GGA-PBEsol predicts that MnPt2Ni5 (Cmmm) has a formation enthalpy of -0.11 eV per atom.

HSE06 predicts that SrSnO3 (Imma) (+1% biaxial strain in the (100) plane) has a volume per atom of 13.4 A^3/atom. Measurements on unstrained SrSnO3 (Pnma) find a volume of 13.13 Å³/atom (diffraction).

rVV10 predicts that cubic C$_{4}$H$_{12}$Br$_{4}$FeAs (F-43m) has a lowest ω$_{opt}$(Γ) (< 0 if imaginary) of 15.03 cm-1.

r²SCAN gives hexagonal NbC (P-6m2) (-1.6% [0001] uniaxial strain) a theoretical electronic band gap of 0.00 eV. In experiments on unstrained NbC (phase not stated), the band gap is 0 eV (a metal, no gap).

r²SCAN predicts that CoRh3Bi4P4 (P1) has a volume per atom of 19.2 A^3/atom.

r²SCAN gives tetragonal YCu$_{2}$AlGa (I4mm) a mean density of states in a window of roughly ±0.2 eV centred on E$_{F}$ of 0.475 states/eV per atom.

GGA-PBEsol predicts that tetragonal ScIrNiGe$_{2}$ (I-4m2) has a mean density of states in a window of roughly ±0.2 eV centred on E$_{F}$ of 0.695 states/eV per atom.

r²SCAN predicts that tetragonal Al$_{4}$PBiSb$_{2}$ (I-42m) has a hole effective mass (harmonic mean over directions) of 0.192 m₀.

HSE06 predicts that orthorhombic Zr$_{3}$Ga$_{3}$Al$_{2}$ (Pmmm) has a bulk modulus of 106 GPa.

r2SCAN+rVV10 gives InPtAu6 (I4/mmm) a mean density of states in a window of roughly ±0.2 eV centred on E$_{F}$ of 0.285 states/eV per atom.

r2SCAN+D3(BJ)-ATM predicts that orthorhombic Ge$_{2}$C$_{3}$ (Imma) has a formation enthalpy of 0.61 eV per atom.

MS-B86bl predicts that tetragonal Pt$_{5}$Ag (P4/mmm) has a formation enthalpy of 0.02 eV per atom.

OFR2 predicts that orthorhombic Hf$_{6}$Co$_{4}$Cu$_{5}$Au (Amm2) (pressurized to 16 GPa) has a mean density of states in a window of roughly ±0.4 eV centred on E$_{F}$ of 0.687 states/eV per atom.

GGA-PBEsol gives rhombohedral Sn$_{2}$Ge$_{3}$SSe$_{4}$ (R3m) a formation enthalpy of -0.32 eV per atom.

r²SCAN predicts that Be3Zn3Se4Te2 (P3m1) has a formation enthalpy of -0.67 eV per atom.

HSE06+D3(BJ) gives AsFI2 (Cm) a theoretical lowest direct bandgap of 3.229 eV and a hole effective mass (harmonic mean over directions) of 0.498 m₀.